Simulation summary

MgVO3 (Cmcm)
functional: GGA-PBEsol
cell volume per atom: 13.9 Å³ per atom
expt.: MgVO3 (Cmmm): volume = 13.88 Å³/atom (diffraction)

AlGa4NP4 (Cm)
functional: PET-MAD-S 1.6 (machine-learned potential)
cell volume per atom: 18.1 Å³ per atom

Sc2AlNbO7 (Cm)
functional: SevenNet-l3i5 (machine-learned potential)
cell volume per atom: 13.5 Å³ per atom

NbV3O10 (P1)
functional: PET-OMAD-S (machine-learned potential)
cell volume per atom: 12.6 Å³ per atom

Ta2PtAl3 (P63/mmc)
functional: BLYP
cell volume per atom: 16.2 Å³ per atom

Ta8CuAuAl2 (P422)
functional: r²SCAN
cell volume per atom: 17.1 Å³ per atom

BeHg4S5 (I-4)
functional: HSE
cell volume per atom: 23.1 Å³ per atom

CaThBr6 (Pmma)
functional: r²SCAN+D3(BJ)
cell volume per atom: 29.2 Å³ per atom

Sr2IrO3 (Immm)
functional: GGA-PBEsol
cell volume per atom: 14.8 Å³ per atom

ordered Mg0.5Cd0.5Se (Cm)
functional: r²SCAN
cell volume per atom: 27.5 Å³ per atom

Ti3Rh6Fe2Co (C2/m)
functional: PET-OMat-S (machine-learned potential)
cell volume per atom: 13.7 Å³ per atom

ordered PuAs0.75P0.25 (Pm-3m)
functional: GGA-PBEsol
cell volume per atom: 23.4 Å³ per atom

Sc5Rh6Ga (Immm)
functional: r²SCAN
cell volume per atom: 15.9 Å³ per atom

B1 MgTe
functional: r²SCAN+rVV10
cell volume per atom: 26.0 Å³ per atom
expt.: MgTe (P63mc): volume = 33.00 Å³/atom (diffraction)

ordered Ba0.5Sr0.5ZrO3 (I-42m)
functional: GGA-PBEsol
cell volume per atom: 14.2 Å³ per atom

KScTeS (C2/m)
functional: r²SCAN
cell volume per atom: 28.4 Å³ per atom